{"formula": "sodium silver bromide (NaAg4Br5)", "sg": "I4/mmm, #139", "case": "-0.8% equibiaxial strain in (001)", "xc": "r2SCAN meta-GGA", "frequency of the lowest Γ-point optical mode (negative values denote imaginary frequencies) [cm⁻¹]": 21.49}
{"formula": "MoRu3Co2", "sg": "P-6m2", "xc": "DFT (PBEsol)", "frequency of the lowest Γ-point optical mode (negative values denote imaginary frequencies) [cm⁻¹]": 83.22}
{"formula": "MgZn3Se3Te", "sg": "R3m, #160", "xc": "r2SCAN meta-GGA", "frequency of the lowest Γ-point optical mode (negative values denote imaginary frequencies) [cm⁻¹]": 35.33}
{"formula": "strontium calcium gallium nitride (Sr2CaGaN3)", "sg": "P4/mmm, #123", "case": "shear strain of +3.6% between the [110] and [001] directions", "xc": "DFT (PBEsol)", "frequency of the lowest Γ-point optical mode (negative values denote imaginary frequencies) [cm⁻¹]": 57.73}
{"formula": "AuBiIn intermetallic", "sg": "F-43m, #216", "xc": "BEEF-vdW", "frequency of the lowest Γ-point optical mode (negative values denote imaginary frequencies) [cm⁻¹]": 68.93}
{"formula": "barium magnesium sulfide (Ba2MgS3)", "sg": "P-3m1, #164", "xc": "DFT (PBEsol)", "frequency of the lowest Γ-point optical mode (negative values denote imaginary frequencies) [cm⁻¹]": 66.86, "⟨ε_∞⟩": 5.597, "isotropically averaged refractive index n(λ → ∞)": 2.366, "Δn (n_e − n_o)": 0.027}
{"formula": "GeSi10C", "sg": "P3m1, #156", "case": "under biaxial strain of -3% in the (0001) plane, other dimensions fixed", "xc": "GFN1-xTB (tight binding)", "frequency of the lowest Γ-point optical mode (negative values denote imaginary frequencies) [cm⁻¹]": 51.89}
{"formula": "BaPtInSn2 intermetallic", "sg": "Imm2, #44", "case": "+0.8% equibiaxial strain in (001)", "xc": "r2SCAN meta-GGA", "frequency of the lowest Γ-point optical mode (negative values denote imaginary frequencies) [cm⁻¹]": 48.17}
{"formula": "barium ruthenium tantalum oxide (Ba2RuTaO6)", "sg": "Fm-3m, #225", "xc": "r2SCAN meta-GGA", "frequency of the lowest Γ-point optical mode (negative values denote imaginary frequencies) [cm⁻¹]": 123.4}
{"formula": "TiIrCu intermetallic", "sg": "Cmcm, #63", "case": "pressure: 7.5 GPa", "xc": "PET-OMAD-S (machine-learned potential)", "frequency of the lowest Γ-point optical mode (negative values denote imaginary frequencies) [cm⁻¹]": 37.98}
{"formula": "CaCu4Bi2 intermetallic", "sg": "R-3m, #166", "xc": "DFT-LDA", "frequency of the lowest Γ-point optical mode (negative values denote imaginary frequencies) [cm⁻¹]": 24.58}
{"formula": "scandium hafnium carbide (Sc2HfC2)", "sg": "Immm, #71", "xc": "MACE-MPA-0 (machine-learned potential)", "frequency of the lowest Γ-point optical mode (negative values denote imaginary frequencies) [cm⁻¹]": 145.5}
{"formula": "Rh2O3(II)-type Ga2O3", "case": "+2% [001] uniaxial strain, lateral dimensions fixed", "xc": "r2SCAN meta-GGA", "frequency of the lowest Γ-point optical mode (negative values denote imaginary frequencies) [cm⁻¹]": 134.1}
{"formula": "Cd3ZnS3Te", "sg": "P3m1, #156", "xc": "Stillinger-Weber (force field)", "frequency of the lowest Γ-point optical mode (negative values denote imaginary frequencies) [cm⁻¹]": 47.68}
{"formula": "Sr4Ti3O10", "sg": "I4/mmm", "case": "+1.6% biaxial strain in the (110) plane", "lab value": "unstrained Sr4Ti3O10 (I4/mmm): electronic permittivity 4.7 (powder, infrared reflectivity fit)", "xc": "DFT (PBEsol)", "frequency of the lowest Γ-point optical mode (negative values denote imaginary frequencies) [cm⁻¹]": -71.29, "⟨ε_∞⟩": 5.673, "isotropically averaged refractive index n(λ → ∞)": 2.382}
{"formula": "calcium indium oxide (Ca3InO)", "sg": "Pm-3m, #221", "xc": "HSE06 hybrid DFT", "frequency of the lowest Γ-point optical mode (negative values denote imaginary frequencies) [cm⁻¹]": 107.8}